DFT results

| compound | space group | system | functional | remark | calculated band gap [eV] | observed |
|---|---|---|---|---|---|---|
| Cs2WO4 | Pnma, orthorhombic | - | DD-RSH-CAM with spin-orbit coupling | - | 8.87 | - |
| Ga2TiO5 | P2_1/c, monoclinic | no spin | DFT (r2SCAN) | - | 3.24 | - |
| LiInCr4S8 | F-43m, cubic | - | hybrid DFT (HSE06) | - | 1.66 | - |
| BiSbTeSe2 | R3m | - | r2SCAN+rVV10 | - | 0.58 | BiSbTeSe2 (alloy, R-3m): band gap 0.16 eV (300 K, onset of infrared transmittance) |
| B2 YRh | Pm-3m, cubic | - | DFT (r2SCAN) | - | 0.00 | - |
| CuGeAsSe | Pca2_1, orthorhombic | - | r2SCAN+rVV10 | - | 0.12 | - |
| Cs2GeCl6 | Fm-3m, cubic | - | hybrid DFT (HSE06) | - | 3.30 | - |
| Mg2CdZn2Se5 | C2, monoclinic | - | hybrid DFT (HSE06) | - | 2.66 | - |
| Ba3NiO4 | Pbam, orthorhombic | - | DFT (r2SCAN) | - | 0.28 | - |
| Ca2BN2F | Pnma, orthorhombic | - | DFT (r2SCAN) | - | 3.44 | - |
| In2Te3 | Imm2, orthorhombic | - | hybrid DFT (HSE06) | - | 0.93 | In2Te3 (F-43m): band gap 1.0 eV (298 K) |
| Sr7Mo4O19 | C2/m, monoclinic | - | hybrid DFT (HSE06) | - | 3.55 | - |
| InSiSe3 | R-3 | - | r2SCAN+rVV10 | - | 1.26 | - |
| Ca2SnO4 | Pbam, orthorhombic | - | r2SCANh | - | 4.42 | band gap 5.05 eV |
| Dy2O2(CN2) | P-3m1 | - | hybrid DFT (HSE06) | 4f levels left out | 5.18 | - |
| ZrAgZn | P6_3/mmc, hexagonal | - | DFT (r2SCAN) | - | 0.00 | - |
| Ca(N3)2 | Fddd, orthorhombic | - | r2SCANh | - | 4.68 | - |
| ideal beta-cristobalite GaPO4 | - | - | DFT-PBEsol | - | 4.42 | GaPO4 (P3121): band gap 7.1 eV |
| Ca2Si2AsP3 | C2 | - | G0W0 with spin-orbit coupling | - | 2.27 | - |
| Na2Al2(PO4)2(SO4) | Cc, monoclinic | - | hybrid DFT (HSE06) | - | 7.30 | - |
| CdSbP | C2 | - | hybrid DFT (HSE06) | - | 0.71 | - |
| CaGaGeH | P3m1, trigonal | - | DD-RSH-CAM with spin-orbit coupling | - | 0.79 | - |
| Si2Se | Cmcm | - | DD-RSH-CAM with spin-orbit coupling | - | 0.72 | - |
| Sc2SiTe4 | C2/m, monoclinic | - | hybrid DFT (HSE06) | - | 0.62 | - |